Computed values

ScHf3AuZn (space group P4mm)
functional: r2SCAN
bulk modulus: 113 GPa

Mn5AlTe8 (space group P3m1)
functional: r2SCAN+rVV10
largest atomic moment: 4.39 μB
magnetisation: 0.00 T
size of the spin polarisation at Fermi level: 0.0 %
lead of parallel spins over the best other order: -146 meV per magnetic atom

B19 TiPt
functional: PBE
volume: 15.7 Å³/atom
experiment: TiPt (Pm-3m): volume = 16.26 Å³/atom (diffraction)

wüstite (FeO)
functional: r2SCAN
volume: 9.7 Å³/atom
experiment: volume = 10.12 Å³/atom (298 K, diffraction)

UIr (space group I2_13, cubic)
functional: r2SCAN
volume: 18.1 Å³/atom
experiment: UIr (P21): volume = 20.57 Å³/atom (diffraction)

Cs2CdTe2 (space group Ibam, orthorhombic)
functional: PBE
density: 4.42 g/cm³
energy above competing phases: -44 meV/atom
cohesive energy: 2.32 eV/atom

NiCoF6 (space group P21/c), element: Ni
functional: r2SCAN+U+V
mean U by linear response in r2SCAN: 7.94 eV
mean V to the ligands by linear response in r2SCAN: 1.31 eV

K2PtO2 (space group Immm, orthorhombic)
functional: PBE
volume: 17.2 Å³/atom

Cu2ZnTcO6 (space group P-1)
functional: r2SCAN+rVV10
density: 5.74 g/cm³
energy above competing phases: 66 meV/atom
cohesive energy: 4.58 eV/atom
states at Fermi level: 0.15 per eV per atom

IrTeBr (space group P-3m1, trigonal)
functional: r2SCAN+D4
volume: 25.4 Å³/atom

BaSiN2 (space group Cmce, orthorhombic)
functional: HSE06
computed least direct gap: 4.28 eV
experiment: band gap = 4.1 eV (powder, diffuse reflectance)

Hf5Zn3 (space group P6_3/mcm, hexagonal)
functional: r2SCAN
formation energy: -0.11 eV/atom